Calculations on Pb7S4Se3 (R-3m, rhombohedral) (-3% uniaxial strain along [11-20]) with GGA-PBE yield a V/N of 28 Å3/atom. With LDA, we obtain for alpha-BeCl2 (Ibam, orthorhombic) a V/N of 20 Å3/atom. As measured, it has a volume of 22.58 Å³/atom (diffraction). With rev-vdW-DF2, we obtain for WTe2 (R3m, rhombohedral) a V/N of 26 Å3/atom. With PW91, we obtain for Sr2TiZrO6 (P4/mmm, tetragonal) a V/N of 13 Å3/atom. Calculations on Cr3SnO (P-4m2, tetragonal) with GGA-PBE yield a V/N of 14 Å3/atom. With PBE+D3(BJ), we obtain for MoReS2Te2 (P3m1, trigonal) (+1% biaxial strain in the (0001) plane) a V/N of 20 Å3/atom. Calculations on LiBaBi (P-6m2, hexagonal) with LDA yield a V/N of 31 Å3/atom. With PBE+D3(BJ), we obtain for β-cristobalite SiO2 (Fd-3m, cubic) (-1.2% uniaxial strain along [001]) a V/N of 18 Å3/atom. In experiments on unstrained SiO2 (Fd-3m), the volume is 15.04 Å³/atom (diffraction). With GGA-PBEsol, we obtain for MnPtAgPb (P-43m, cubic) a V/N of 18 Å3/atom. With MACE-MPA-0 (machine-learned potential), we obtain for Li2CoCl4 (Cmmm) (-3% biaxial strain in the (001) plane) a V/N of 19 Å3/atom. With PBEsol+D3(BJ), we obtain for SnO (Pmn21, orthorhombic) (-0.5% uniaxial strain along [001]) (remark: doubtful: it relaxed to a cell whose proportions differ from the given one's by over 8%) a V/N of 16 Å3/atom. As measured, unstrained SnO (P4/nmm) has a volume of 18.13 Å³/atom (296 K, diffraction). Calculations on La2AgCuSi2 (P-6m2, hexagonal) (+1.6% uniaxial strain along [0001]) with PET-OMat-S (machine-learned potential) yield a V/N of 23 Å3/atom. With optB88-vdW, we obtain for Ga2AlP3 (P63mc, hexagonal) a V/N of 21 Å3/atom. With rev-vdW-DF2, we obtain for WZr2SnS8 (Pm, monoclinic) (at 4 GPa) a V/N of 20 Å3/atom. Calculations on RuCoAl2 (P4/mmm, tetragonal) with GGA-PBEsol yield a V/N of 12 Å3/atom. Calculations on Al3AsSb2 (Cc, monoclinic) with PET-OMat-S (machine-learned potential) yield a V/N of 28 Å3/atom. With LAK, we obtain for Li2PtC2 (P-3m1, trigonal) (+0.5% uniaxial strain along [11-20]) a V/N of 14 Å3/atom. Calculations on KLiTaNbO6 (R3, rhombohedral) with SevenNet-l3i5 (machine-learned potential) yield a V/N of 13 Å3/atom. With GGA-PBEsol, we obtain for Sr2WO5 (C2/m, monoclinic) a V/N of 17 Å3/atom. Calculations on CuScO2 (P-6m2, hexagonal) (at 5 GPa) with GGA-PBE yield a V/N of 12 Å3/atom. Experimentally, CuScO2 (P63/mmc) at ambient pressure has a volume of 12.79 Å³/atom (250 K, diffraction). With PBE+D3(BJ), we obtain for GeO2 (P43212) a V/N of 15 Å3/atom. As measured, GeO2 (P42/mnm) has a volume of 9.22 Å³/atom (diffraction). Calculations on TaMo5N6 (Cm) with PET-OMat-S (machine-learned potential) yield a V/N of 10 Å3/atom. With MACE-MPA-0 (machine-learned potential), we obtain for B20 MnSi (P213, cubic) a V/N of 12 Å3/atom. As measured, MnSi (P213) has a volume of 11.82 Å³/atom (diffraction). With GGA-PBE, we obtain for CaGa4O7 (C2/c, monoclinic) (-2% uniaxial strain along [001]) a V/N of 14 Å3/atom. In experiments on unstrained CaGa4O7 (C2/c), the volume is 13.36 Å³/atom (diffraction). With PET-MAD-S 1.6 (machine-learned potential), we obtain for Cs2ZrF4Br2 (P4/mmm, tetragonal) (-1% uniaxial strain along [001]) (remark: doubtful: it relaxed to a cell whose proportions differ from the given one's by over 8%) a V/N of 25 Å3/atom. Calculations on 1T-PtSe2 (P-3m1, trigonal) (+2.4% uniaxial strain along [1-100]) with LDA yield a V/N of 20 Å3/atom. As measured, unstrained PtSe2 (P-3m1) has a volume of 20.18 Å³/atom (diffraction). Calculations on NbMo2Se4 (C2/m) with GGA-PBEsol yield a V/N of 18 Å3/atom. Calculations on ScHfC2 (R-3m) with SevenNet-0 (machine-learned potential) yield a V/N of 13 Å3/atom. Calculations on Fe2Ni5 (R-3m, rhombohedral) (+0.75% biaxial strain in the (11-20) plane) with EAM (force field) yield a V/N of 11 Å3/atom. Calculations on KBa2Ta3O9 (P-3m1, trigonal) with GGA-PBEsol yield a V/N of 13 Å3/atom. Calculations on PtS2 (P-3m1, trigonal) with GFN1-xTB (tight binding) yield a V/N of 16 Å3/atom. When it is measured, the volume is 18.26 Å³/atom (diffraction). Calculations on zinc-blende GaSb (F-43m, cubic) with GGA-PBE yield a V/N of 30 Å3/atom.